Simulation summary

Within GGA-PBEsol, rhombohedral BiCrO3 (bismuth chromite) (#155) (-1% uniaxial strain along [0001]) is found to have an average volume per atom of 13 Å3/atom. In the lab, unstrained BiCrO3 (C2/c) shows a volume of 11.78 Å³/atom (7 K, diffraction). Within PET-OMat-S (machine-learned potential), cubic intermetallic YScAuGa (#216) is found to have an average volume per atom of 22 Å3/atom. hexagonal zirconium molybdenum selenide ZrMoSe4 (#187) was studied in rev-vdW-DF2, where its average volume per atom equals 23 Å3/atom. Within PET-MAD-S 1.6 (machine-learned potential), trigonal Zr2Nb6C3N5 (#156) (+3% biaxial strain in the (0001) plane) is found to have an average volume per atom of 12 Å3/atom. ZrTi5N6 (C2/m) (+1.5% uniaxial strain along [100]) was studied in PET-OMAD-S (machine-learned potential), where its average volume per atom equals 10 Å3/atom. Within SevenNet-0 (machine-learned potential), tetragonal lead sodium oxide PbNaO2 (#123) is found to have an average volume per atom of 14 Å3/atom. trigonal Pb2MgS2Se (#164) (+3% biaxial strain in the (0001) plane) was studied in rev-vdW-DF2, where its average volume per atom equals 26 Å3/atom. wolframite-type scandium tantalate was studied in GGA-PBE, where its average volume per atom equals 12 Å3/atom. orthorhombic ordered W0.5Mo1.5N (#44) was studied in GGA-PBEsol, where its average volume per atom equals 12 Å3/atom. Within GGA-PBE, cubic nickel gallium arsenide NiGaAs (#216) is found to have an average volume per atom of 16 Å3/atom. trigonal ordered Hf0.5Zr0.5S2 (#164) was studied in PBE+D3(BJ), where its average volume per atom equals 22 Å3/atom. Within MACE-MPA-0 (machine-learned potential), MgSO4 (Pnma) is found to have an average volume per atom of 12 Å3/atom. When it is measured, the volume is 11.35 Å³/atom (293 K, diffraction).